When Pb₂CuTeO₆ in I4/m, no. 87 is calculated with r2SCAN, the average volume per atom is 13 A^3/atom.
When half-Heusler YAuSn in F-43m is calculated with PBE, the average volume per atom is 25 A^3/atom. Experimentally, YAuSn (P63mc) has a volume of 22.87 Å³/atom (diffraction).